Calculations on TaNb6Al intermetallic in R-3m with r²SCAN yield an energy of formation of -0.09 eV/atom.

With r²SCAN+rVV10, we obtain for a (20-1)-oriented surface of Y2BC in C2/m a surface energy of 0.89 J/m2.

Calculations on LuSc5Au6Sb8 (lutetium scandium gold antimonide) in I-4 with r²SCAN yield a bulk modulus of 90 GPa.

With HSE06, we obtain for Ba3Ir2O9 (barium iridium oxide) in R-3c a calculated least direct gap of 2.35 eV.

Calculations on MgTi2N3 in P-3m1 with r²SCAN yield a shear modulus of 184 GPa and a Young's modulus of 441 GPa.

Calculations on trizinc dinitride in R-3c with HSE06 yield a calculated least direct gap of 0.98 eV and a density of 6.57 g/cm³. As measured, Zn3N2 (Ia-3) has a band gap of 0.99 eV (film, optical gaps extrapolated to remove the Moss-Burstein shift). As measured, Zn3N2 (cubic, Ia-3) has a density of 6.22 g/cm³ (298 K).

Calculations on a (321)-oriented surface of trifluorosulfonium tetrafluoroborate in I23 with r²SCAN+rVV10 yield a surface energy of 0.04 J/m2.

With r²SCAN, we obtain for Ga4BiSb3 (gallium bismuth antimonide) in R3m a bulk modulus of 50 GPa.

With r²SCAN, we obtain for Be8GeSi2As2Se7 in P-4m2 a net moment of 0.00 μB/atom.

With r²SCAN, we obtain for BaC6Te in R3c a density of 3.49 g/cm³, an energy above competing phases of 1538 meV/atom and a cohesive energy of 5.24 eV/atom.

With r²SCAN, we obtain for Nb2Ru6B (niobium ruthenium boride) in Fm-3m a net moment of 0.00 μB/atom.

Calculations on Sn5SiO3 in P2_1 with r²SCAN yield a bulk modulus of 34 GPa.

Calculations on KNaLiP7 (potassium sodium lithium phosphide) in Pbca (temperature: 300) with Boltzmann equation in PBEsol yield a mean width of the phonons, as a share of their frequency, at 300 K by the Boltzmann equation in PBEsol of 12.41 %.

With r²SCAN+rVV10, we obtain for InSi2P in Pmm2 a shear modulus of 48 GPa and a Young's modulus of 119 GPa.

With HSE06, we obtain for ZrOsTe in F-43m a calculated least direct gap of 1.06 eV.

With r²SCAN+U, we obtain for BaCr2VO6 in C2/m an energy of formation of -2.60 eV/atom.